First-principles data

Compound; Symmetry; Case; Method; Remark; Result; measured
Cs2SnCl4Br2; I4/mmm, #139; -; HSE06; -; m_e* 0.56 mₑ; -
CoNi5Zn6; Cmmm; (010) surface, 11.6 Å film; r2SCAN; -; "average nearest-neighbour interatomic distance 2.449 Å; slab thickness d between the centres of the outermost atoms 10.23 Å; shortest interatomic distance d_min 2.407 Å"; -
Sc4RhAu2Ag; R-3m, #166; (11-20) slab, slab thickness = 11.8 Å; LDA; -; vacuum work function 3.24 eV; -
YPdGa; Pnma, #62; (001) slab, slab thickness = 7.5 Å; PET-MAD-S 1.6 (machine-learned potential); -; surface formation energy 1.61 J/m2; -
beta-NaFeO2-type MgSiN2; -; beryllium-on-silicon substitution, 1-in-8 replacement; HSE06; -; "theoretical maximum gap around the Fermi energy 3.897 eV; theoretical gap between the highest occupied and lowest unoccupied levels 0.880 eV; total spin magnetic moment of the cell 2 Bohr magnetons; highest spin magnetic moment among all atomic sites 0.440 Bohr magnetons"; undoped MgSiN2 (wurtzite-type superstructure, orthorhombic, Pna21): band gap = 5.6 eV (powder, X-ray absorption and emission spectroscopy)
Mg2HfPb; P4/mmm, #123; -; PBEsol; -; V/N 21.4 Å³ per atom; -
Ga2Al2B2As5P; C2, #5; -; TPSSh; -; theoretical bandgap energy 1.16 eV; -
PtSSe; -; Sb substituting for Se (site 2 of 3) in a sheet, 1 in 9; r2SCAN; doubtful; vacuum work function 5.50 eV; -
Zr3Te; P4/mmm, #123; selenium-on-tellurium substitution, 1-in-8 replacement; r2SCAN; -; "unit-cell edge length a 3.726 Å; length of lattice vector c 6.438 Å; average distance from the dopant site to its 10 nearest neighbors 3.055 Å; atomic volume change ΔΩ/Ω_0 -0.928 %"; -
Fe3Al2Si3; P-1, #2; tungsten-on-aluminum substitution (15-fold site), 1-in-8 replacement; HLE17; doubtful: the moment doesn't fit the electron count, so bands are partly filled on this k-mesh; "total spin magnetic moment of the cell 2.892 Bohr magnetons; highest spin magnetic moment among all atomic sites 1.735 Bohr magnetons"; -
C3NH5Br; -; I substituting for Br in a sheet, 25% I; SCAN; doubtful; CBM depth below vacuum 2.92 eV; -
Ti2PdCu2Zn2; R-3m, #166; (10-11) slab, slab thickness = 3.6 Å; r2SCAN; -; net magnetization 0.37 Bohr magnetons per atom; -